Computed values

According to PBEsol+DMFT, FePbF6 [R-3] (same cell size and shape as FeSnF6) has a calculated E_gap of 0.00 eV. According to HSE06 hybrid DFT, TiVPd2Si4 [P4/mmm] has a calculated E_gap of 0.00 eV. At the r2SCAN meta-GGA level, Pt5IrGe2Si [Amm2] shows a dimensionless electron–phonon coupling λ_el-ph of 0.358 and a 300 K electron mean free path of 7.558 nm. According to r2SCAN meta-GGA, AuCu4 [I4/mmm] has a minimum optical phonon frequency ω_min at the Γ point (imaginary modes negative) of 103.4 cm⁻¹. At the r2SCAN meta-GGA level, ScTiCu [P4/nmm] shows a ρ × λ parallel to the c axis of 12.95 10⁻¹⁶ Ω m². At the HISS level, CsRbGeBr2Cl2 [I4mm] shows a harmonic average of the effective mass of holes over crystal directions of 0.182 m₀ and an ω_max(Γ) of the simulation cell of 217.6 cm⁻¹. According to HSE06 hybrid DFT, ZnSiPSb [Cc] (+1.5% biaxial strain in the (001) plane) has a calculated smallest direct gap of 1.311 eV. At the r2SCAN meta-GGA level, GaAl6Sb3As4 [C2/m] shows a calculated E_gap of 0.00 eV. At the HSE06+D3(BJ) level, ordered In0.75Ga0.25Se [R3m] (uniaxially strained by +0.8% along [11-20]) shows a calculated E_gap of 1.04 eV. According to r2SCAN+D3(BJ)-ATM, CdIn4P4Se [R3m] has a heat of formation of -0.43 eV/atom. According to Stillinger-Weber (force field), Cd5S3Te2 [Imm2] has a Hill-averaged shear modulus G_H of 29.24 GPa, a Young's modulus (Voigt–Reuss–Hill average) of 73.82 GPa, a ν (Hill average) of 0.262, a longitudinal sound velocity v_l (polycrystalline) of 4.107 km/s, a transverse wave speed c_T in a polycrystalline solid of 2.331 km/s and an elastic-constant Debye temperature T_D of 253.5 K. At the DFT (PBEsol) level, BaSrMgP2 [Cmc2_1] shows a calculated E_gap of 0.95 eV. According to HSE06 hybrid DFT, ordered CaSe0.25Te0.75 [Cmmm] (uniaxially strained by +3% along [010]) has a calculated smallest direct gap of 2.399 eV. According to DFT (PBEsol), Cd4HgZnS6 [P3m1] (on the lattice of Cd4HgZnSe6) has a minimum optical phonon frequency ω_min at the Γ point (imaginary modes negative) of 25.30 cm⁻¹. At the HISS+SOC level, YTiNi4Ga2 [P-6m2] (same cell size and shape as YScNi4Ga2) shows a density of states N(E) averaged over approximately E_F ± 0.2 eV of 0.589 states/eV per atom. According to HSE06 hybrid DFT, BaLiSn [P6_3/mmc] has a volume per atom of 33.0 Å3/atom. At the r2SCAN+D3(BJ) level, C5P4 [R3c] (at 1.5 GPa) (remark: without LO-TO splitting) shows a highest-frequency Γ mode without LO–TO splitting of 1558 cm⁻¹. According to r2SCAN meta-GGA, WIr2Cu [I4/mmm] has a density of states N(E) averaged over approximately E_F ± 0.2 eV of 0.400 states/eV per atom and a Fermi velocity averaged over the Fermi surface of 6.300 10⁵ m/s. According to HSE06 hybrid DFT, K4H2ClBr [P2/m] (-3% (001) biaxial strain) (remark: without LO-TO splitting) has a highest-frequency Γ mode without LO–TO splitting of 642 cm⁻¹. At the DFT (PBEsol) level, AcZn2PN4 [I-42m] (+1.5% (100) biaxial strain) shows a static dielectric constant κ of 17.4. At the r2SCAN meta-GGA level, Pb3S2Se [I4/mmm] (at 1 GPa) shows a volume per atom of 27.2 Å3/atom. According to r2SCAN meta-GGA, Al2Se5 [I4/m] (uniaxially strained by -2% along [100]) (remark: without LO-TO splitting) has a highest-frequency Γ mode without LO–TO splitting of 414 cm⁻¹. At the RPA@r2SCAN level, GaAlAsSb [P3m1] shows a heat of formation of -0.39 eV/atom. At the DFT (PBEsol) level, BaAlGaO4 [Cc] shows a relative permittivity ε_r (electronic contribution, averaged over directions) of 3.267 and a mean long-wavelength refractive index of 1.807. Measurements on Y2O3 (Ia-3) find a highest zone-centre phonon of 592 cm⁻¹ (powder, Raman). According to LC-ωPBE+SOC, cubic Y2O3 [Ia-3] (remark: without LO-TO splitting) has a highest-frequency Γ mode without LO–TO splitting of 606 cm⁻¹. According to rVV10, Y3AlHf2N4 [Cm] has a longitudinal sound velocity v_l (polycrystalline) of 5.051 km/s, a transverse wave speed c_T in a polycrystalline solid of 2.673 km/s and an elastic-constant Debye temperature T_D of 353.8 K. According to DFT-LDA, TiIr [Cmmm] (+0.75% (001) biaxial strain) has a density of states N(E) averaged over approximately E_F ± 0.2 eV of 0.807 states/eV per atom and a Fermi velocity averaged over the Fermi surface of 3.554 10⁵ m/s. At the DFT (PBEsol) level, CsClBr6 [R-3m] shows a harmonic average of the effective mass of holes over crystal directions of 2.384 m₀, a Hill-averaged shear modulus G_H of 3.46 GPa, a Young's modulus (Voigt–Reuss–Hill average) of 9.30 GPa, a ν (Hill average) of 0.344 and a longitudinal sound velocity v_l (polycrystalline) of 1.976 km/s. At the r2SCAN meta-GGA level, Sc2NiIr [Cmmm] shows a volume per atom of 16.2 Å3/atom. At the DFT (PBEsol) level, ZrW2C [P6_3/mmc] shows a density of states N(E) averaged over approximately E_F ± 0.2 eV of 0.734 states/eV per atom. According to rVV10, HfTe2 [R-3m] (remark: without LO-TO splitting) has a highest-frequency Γ mode without LO–TO splitting of 168 cm⁻¹. At the PBE0 level, KSeBiS [Cm] (remark: doubtful: this method may have relaxed the cell to another structure than the given one) shows a volume per atom of 33.7 Å3/atom.